DFT results

[DFT-r2SCAN] NiCr3NbTa (space group P2/m) (remark: doubtful: the cells may be in different spin or electronic states, so their differences needn't come from the stated change): mean atomic volume = 13.4 Å³ per atom
[DFT-r2SCAN] Ta4Nb4Cr12Co3Ni (space group C2/m) (remark: doubtful): mean atomic volume = 13.5 Å³ per atom
[DFT-r2SCAN] Mg2NiCu (space group Fm-3m): mean atomic volume = 14.4 Å³ per atom
[PET-OMAD-S (machine-learned potential)] In2Ir2Sr (space group Fmmm): mean atomic volume = 22.0 Å³ per atom
[Stillinger-Weber (force field)] ordered Cd0.5Hg0.5S (space group Pmc2_1): mean atomic volume = 25.0 Å³ per atom
[PET-OMAD-S (machine-learned potential)] AgGa2Al3 (space group C2/m): mean atomic volume = 16.5 Å³ per atom
[DFT-PBEsol] Mo5V (space group Cmmm): mean atomic volume = 14.9 Å³ per atom
[DFT-PBEsol] ordered LiGaSTe0.5Se0.5 (space group P1): mean atomic volume = 22.7 Å³ per atom
[DFT-r2SCAN] ordered Hf0.5Zr0.5WAg (space group Imma): mean atomic volume = 18.1 Å³ per atom
[PET-OMat-S+D3(BJ) (machine-learned potential)] Ga2Al3As3Sb2 (space group I-4m2): mean atomic volume = 25.3 Å³ per atom
[PET-MAD-S 1.6 (machine-learned potential)] RbK2P (space group Fm-3m): mean atomic volume = 31.9 Å³ per atom
[DFT-r2SCAN] α-sodium metavanadate: mean atomic volume = 13.9 Å³ per atom [lab value: NaVO3 (Cc): volume = 13.74 Å³/atom (diffraction)]
[r2SCAN+D3(BJ)] Zn2RhTi3 (space group P4mm): mean atomic volume = 14.9 Å³ per atom
[EAM (force field)] Co3Ni2AgAl15 (space group Cm) (remark: doubtful: it relaxed to a cell whose proportions differ from the given one's by over 8%): mean atomic volume = 15.3 Å³ per atom
[DFT-r2SCAN] RhLa2CaS4O2 (space group P-1): mean atomic volume = 19.8 Å³ per atom
[r2SCAN+D3(BJ)] Y5PtTe4 (space group I4/mmm): mean atomic volume = 27.9 Å³ per atom
[DFT-r2SCAN] Ti3CuAl2 (space group P2/m): mean atomic volume = 15.4 Å³ per atom
[DFT-r2SCAN] AlCu2Rh2Ti3 (space group Pmm2): mean atomic volume = 14.6 Å³ per atom
[LDA+U] orthorhombic indium vanadate: mean atomic volume = 13.2 Å³ per atom [lab value: volume = 13.53 Å³/atom (diffraction)]
[r2SCAN+SOC] ordered Ba0.5Sr0.5Ag4Zn (space group P-6m2): mean atomic volume = 21.6 Å³ per atom
[EAM (force field)] Au2Pt3Fe (space group C2/m): mean atomic volume = 14.8 Å³ per atom
[r2SCAN+rVV10] SnTiHfS6 (space group Cm): mean atomic volume = 21.8 Å³ per atom
[DFT-r2SCAN] NiLa2N2 (space group Fmmm): mean atomic volume = 17.0 Å³ per atom
[r2SCAN+rVV10+SOC] Pb3Li8 (space group C2/m): mean atomic volume = 18.4 Å³ per atom [lab value: Pb3Li8 (R-3m): volume = 19.03 Å³/atom (diffraction)]